First-principles data

The (100) surface of AuSnSb2 in Cmmm (11.8 Å film) was studied in hybrid DFT (HSE06), where its theoretical band-gap energy equals 0.0 eV.
a (110)-oriented Mg2YAg surface in F-43m (5.0 Å film) was studied in DFT-PBEsol, where its surface energy γ equals 1.0 J m⁻².
The (11-20) surface of V2IrC in R3m (8.5 Å film) was studied in DFT-PBEsol, where its electron work function equals 4.3 eV.
The (110) surface of Y3PdCu2 in P4/mmm (9.7 Å film) was studied in hybrid DFT (HSE06) (remark: doubtful: it includes the strain energy of another functional's geometry), where its surface energy γ equals 1.1 J m⁻².
The (110) surface of Au2GeBi2 in P-1 (7.7 Å film) was studied in hybrid DFT (HSE06), where its electron work function equals 4.0 eV.
a (100)-oriented FeCoPt2 surface in I4/mmm (7.5 Å film) was studied in BEEF-vdW, where its electron work function equals 5.1 eV.
a (11-20)-oriented Na2LiCoH6 surface in P-3m1 (10.0 Å film) was studied in rev-vdW-DF2, where its conduction band minimum below the vacuum level equals 3.0 eV.
Within HSE12, Mn2V2O7 in P-1 is found to have a theoretical maximum gap around the Fermi energy of 2.134 eV, a theoretical energy separation between the highest filled and lowest empty states of 2.134 eV and a max. atomic spin moment m_s of 4.535 Bohr magnetons. Measurements on Mn2V2O7 (alpha, triclinic, P-1) find an ordered moment of 5.19 μB (single crystal, for Mn, 4 K, single-crystal neutron diffraction refinement). Measurements on Mn2V2O7 (beta, monoclinic thortveitite-like, C2/m) find a band gap of 1.75 eV (powder, UV-vis diffuse reflectance).
A neutral Ir vacancy (8-fold site) in Ir3InAl2 in P4/mmm (24-atom cell, from the pure elements) was studied in DFT-PBEsol, where its formation energy equals 1.8 eV.
Within hybrid DFT (HSE06), Na4UO5 in I4/m is found to have a theoretical smallest valence-to-conduction band gap at the same k-point of 4.279 eV.
a (110)-oriented MgHfZn2 surface in Fm-3m (4.6 Å film) was studied in DFT-PBEsol, where its average DOS within approximately ±0.2 eV of the Fermi level equals 0.942 states/eV per atom.
Ta substituting for Y in YPd7 in Fm-3m (1 in 4) was studied in DFT-PBEsol (remark: doubtful), where its average DOS within approximately ±0.4 eV of the Fermi level equals 1.004 states/eV per atom.
Within WC, Zr2TiSiO8 in Pm (remark: doubtful: it includes the strain energy of another functional's geometry) is found to have a ΔH_mix relative to ZrTiO4 (Pmn21) and ZrSiO4 (Pmn21) of 0.766 meV/atom.
Within DFT-PBEsol, a (100)-oriented DyIr2Si2 surface in I4/mmm (4.0 Å film) (remark: doubtful) is found to have a DOS spin polarization near E_F of -67.85 %.
Cadmium substituting for chromium (CdCr) in MgMnCr4Se8 in I-4m2 (1 in 8) was studied in DFT (r2SCAN), where its total magnetic moment per cell equals 30 Bohr magnetons and its max. atomic spin moment m_s equals 4.330 Bohr magnetons.
Within DFT (r2SCAN), Pt substituting for Pd (site 2 of 4) in WPd9Zn2 in P4/mmm (1 in 36) is found to have a substitution energy of -0.1 eV.
Within DFT (r2SCAN), a neutral manganese vacancy (VMn) in ZrMnPt2 in I4/mmm (32-atom cell) is found to have an average DOS within approximately ±0.4 eV of the Fermi level of 0.526 states/eV per atom, a DOS spin polarization near E_F of -28.15 %, a total magnetic moment per cell of 29.55 Bohr magnetons and a max. atomic spin moment m_s of 4.273 Bohr magnetons.
Within DFT (r2SCAN), Ge substituting for Al in hcp Al in P63/mmc (1.39% Ge) is found to have a lattice parameter a of 2.827 Å, a length of lattice vector c of 4.653 Å, a mean distance between the dopant and its 12 nearest neighbours of 2.843 Å and a relative change in volume per atom of 0.581 %.
BaSrCo3O5 in Imm2 was studied in rigid-ion Morse (force field) (remark: doubtful: it relaxed to a cell whose proportions differ from the given one's by over 8%), where its atomic volume equals 14 Å^3/atom.
LiCd2GaS4 in I-42m was studied in hybrid DFT (HSE06), where its theoretical maximum gap around the Fermi energy equals 3.099 eV and its theoretical energy separation between the highest filled and lowest empty states equals 3.099 eV.
Within DFT (r2SCAN), Pt2NiSi4 in R-3m is found to have a ΔE_f of -0.5 eV atom⁻¹.
Within PET-OMat-S (machine-learned potential), Ti4NiGe3 in I4/mcm is found to have a ΔE_f of -0.6 eV atom⁻¹.
A film with its surfaces parallel to the (100) planes of Ti2C (about 10 Å thick, with Cr for the outermost Ti) was studied in DFT (r2SCAN), where its net magnetic moment μ equals 0.5 μ_B/atom.
Within DFT (r2SCAN), a (10-10)-oriented Mg3PdAl3Ge2 surface in P-62m (11.7 Å film) is found to have a surface energy γ of 0.9 J m⁻².